Task: estimate the DFT (r2SCAN) result for the (010) ordered Mg0.5Cd0.25Zn0.25O surface (space group Cm) (t_film = 5.0 Å).
Answer: EA 3.53 eV

Task: estimate the HISS result for V2MoSe6 (vanadium molybdenum selenide) (space group C2/m) (remark: doubtful).
Answer: D(E) averaged from about 0.2 eV below to about 0.2 eV above E_F 0.148 states/eV per atom

Task: estimate the DFT-PBEsol result for the (100) face of Ir-Co-Pt compound IrCo2Pt (space group P4/nmm) (t_film = 3.7 Å).
Answer: WF 5.25 eV

Task: estimate the r2SCAN+D3(BJ)-ATM result for the (100) surface of Cu2GeSe3 (space group Cmc21) (11.7 Å film).
Answer: EA 4.23 eV

Q: What does BEEF-vdW give for the (100) surface of CdHgSSe (space group Pmn21) (8.5 Å film) (remark: doubtful: it includes the strain energy of another functional's geometry)?
A: The specific surface energy is 0.23 J/m^2.

Q: What does DFT (r2SCAN) give for MgSc2SnSi (magnesium scandium tin silicide) (space group Pmc21)?
A: The D(E) averaged from about 0.4 eV below to about 0.4 eV above E_F is 0.394 states/eV per atom and the mixing energy relative to MgSc2Sn2 and MgSc2Si2 in the P4/mbm structure is 35.60 meV atom⁻¹.

Task: estimate the DFT (r2SCAN) result for Pt3AuSb8 (space group R-3).
Answer: formation energy per atom -0.40 eV atom⁻¹

Q: What does hybrid DFT (HSE06) give for Ga_Si (site 1 of 4) in Sn4Si4C3Ge5 (space group P1) (substituted fraction x = 1/8)?
A: The ΔE_sub is -0.41 eV.

Task: estimate the r2SCAN+rVV10 result for Al_Co in CsCl-type ScCo (substituted fraction x = 1/16) (remark: doubtful).
Answer: net μ_spin per cell 5.987 μB

Task: estimate the DFT (r2SCAN) result for the Ca-Mg-Au-In compound CaMgAuIn (space group Cmc21).
Answer: volume 23.4 Å³ per atom

Q: What does r2SCAN+SOC give for V_C^{0} in Zr2PbC MAX phase (pure-element reservoirs, 32-atom supercell) (remark: doubtful: it includes the strain energy of another functional's geometry)?
A: The formation energy E_f is 3.43 eV.

Task: estimate the HSEsol+SOC result for the (001) face of W-Ir-Al compound WIr2Al8 (space group Immm) (t_film = 16.5 Å).
Answer: WF 4.91 eV

Task: estimate the MS-PBEl result for the (100) Sr2Cu2ZnO2S2 surface (space group I4/mmm) (t_film = 6.0 Å) (remark: doubtful: it includes the strain energy of another functional's geometry).
Answer: specific surface energy 0.66 J/m^2

Task: estimate the DFT (r2SCAN) result for the (001) face of Ba-Zn-Sn compound BaZnSn2 (space group Cmcm) (t_film = 4.7 Å).
Answer: calculated E_gap 0.00 eV

Task: estimate the r2SCAN+rVV10 result for the (001) orthorhombic cesium permanganate surface (t_film = 7.9 Å).
Answer: specific surface energy 0.20 J/m^2

Q: What does DFT (r2SCAN) give for Au_Zn in CuZnRhO4 (copper zinc rhodium oxide) (space group Imma) (substituted fraction x = 1/4)?
A: The D(E) averaged from about 0.4 eV below to about 0.4 eV above E_F is 0.590 states/eV per atom.

Task: estimate the DFT (LDA) result for the (010) surface of RbI3 (space group Pnma) (13.1 Å film).
Answer: EA 4.18 eV

Task: estimate the HSE03 result for ordered K0.5Na0.5GeAs (space group P3m1).
Answer: calculated minimum vertical band gap 0.920 eV

Task: estimate the DFT-PBEsol result for a (11-20) film of BaPdAgZn (about 9 Å thick, with Au for the outermost Ag).
Answer: D(E) averaged from about 0.2 eV below to about 0.2 eV above E_F 0.375 states/eV per atom

Q: What does DFT (r2SCAN) give for B_i^{0} in Cu-In compound Cu2In (space group Fd-3m) (24-site supercell)?
A: The D(E) averaged from about 0.4 eV below to about 0.4 eV above E_F is 0.208 states/eV per atom.

Task: estimate the r2SCAN+SOC result for the (100) face of W-Rh compound WRh3 (space group Pmmn) (t_film = 8.6 Å).
Answer: WF 5.14 eV

Q: What does hybrid DFT (HSE06) give for Ga_i^{0} in La-Y-Ni-Ga compound LaYNi4Ga2 (space group P-6m2) (pure-element reservoirs, 32-atom supercell) (remark: doubtful: it includes the strain energy of another functional's geometry)?
A: The formation energy E_f is 0.38 eV.

Task: estimate the DFT (LDA) result for SrAuCuSi2 (strontium gold copper silicide) (space group I-4m2).
Answer: D(E) averaged from about 0.2 eV below to about 0.2 eV above E_F 0.315 states/eV per atom

Q: What does hybrid DFT (HSE06) give for ordered Cd0.2Zn0.8S0.8Te0.2 (space group C2)?
A: The calculated E_gap is 1.41 eV.

Q: What does OFR2 give for In3Te4 (space group P-43m)?
A: The D(E) averaged from about 0.4 eV below to about 0.4 eV above E_F is 0.501 states/eV per atom.

Task: estimate the rVV10 result for Zn_Ni in NbNiTe5 (niobium nickel telluride) (space group P21/m) (substituted fraction x = 1/4).
Answer: ΔE_sub 0.56 eV

Q: What does PET-OMat-S (machine-learned potential) give for Nb4Ni3Pt (space group Fmm2)?
A: The ω_max(Γ) of the simulation cell is 259.4 cm-1.

Experimentally, MgI2 (P-3m1) has a volume of 34.18 Å³/atom (150 K, diffraction).
Q: What does rVV10 give for MgI2 (space group R-3m)?
A: The volume is 34.7 Å³ per atom.

Experimentally, Ba2IrO4 (I4/mmm) has a band gap of 0.11 eV (film, 295 K, optical absorption edge).
Q: What does DFT (LDA) give for the (100) face of Ba2IrO4 (barium iridium oxide) (space group I4/mmm) (t_film = 10.0 Å)?
A: The calculated E_gap is 0.00 eV.

Q: What does PBEsol+DMFT give for MoPt2Se5Te (space group Cm)?
A: The maximum long-time d-shell magnetic moment in the paramagnetic phase is 0.112 μB and the largest instantaneous d-shell moment m_inst is 1.774 μB.

Task: estimate the HISS result for the (101) face of Ca4Ga2N (calcium gallium nitride) (space group I41/amd) (t_film = 9.3 Å).
Answer: D(E) averaged from about 0.2 eV below to about 0.2 eV above E_F 0.291 states/eV per atom

Q: What does HSEsol give for a nanosheet of MnAs2F12 (space group P-1) (2 ML)?
A: The ionization energy is 10.13 eV.